{"formula": "CrB-type yttrium monosilicide", "xc": "PBE", "net moment [μB/atom]": 0.00}
{"formula": "gold on the (111) face of silver (temperature 25 °C, pressure 1 Pa)", "xc": "PBE", "lowest exchange energy with the second layer [eV]": -0.04, "barrier of O + H [eV]": 0.83, "barrier of OH + H [eV]": 0.44}
{"formula": "TiZr3CsN5", "sg": "R3m", "xc": "r²SCAN+rVV10", "net moment [μB/atom]": 0.00}
{"formula": "GaN: GaN with 1 Mg and 1 Zn added, and 2 Ga and 1 N removed, structure 0bb1c9", "xc": "PBEsol", "energy from the start [eV]": -0.60}
{"formula": "PbAc2Sb", "sg": "R-3m", "xc": "r2SCAN", "density [g/cm³]": 8.10, "energy above competing phases [meV/atom]": 92, "cohesive energy [eV/atom]": 4.15, "states at Fermi level [per eV per atom]": 0.67}
{"formula": "Si: silicon with 3 H added, structure e30463", "xc": "r2SCAN", "energy from the start [eV]": -0.15}
{"formula": "ZnPdRa", "sg": "P6_3/mmc", "xc": "r2SCAN", "density [g/cm³]": 7.83, "energy above competing phases [meV/atom]": -3, "cohesive energy [eV/atom]": 2.80, "states at Fermi level [per eV per atom]": 0.45}
{"formula": "Cu3Au-type Cu3Pt", "observed": "formation enthalpy -43.2 kJ/mol", "xc": "r²SCAN+rVV10", "energy of formation [eV/atom]": -0.15}
{"formula": "KPrTe2", "sg": "R-3m", "xc": "r²SCAN+rVV10", "density [g/cm³]": 4.81, "energy above competing phases [meV/atom]": -128}
{"formula": "PtPr", "sg": "Cmcm", "xc": "PBEsol", "density [g/cm³]": 11.68, "states at Fermi level [per eV per atom]": 0.65}
{"formula": "AlPtMg", "sg": "P4/nmm", "xc": "r2SCAN", "volume [Å³/atom]": 17.4}
{"formula": "PbPoB2O6", "sg": "R-3", "xc": "r²SCAN+rVV10", "mean electron mass [m_e]": 0.89}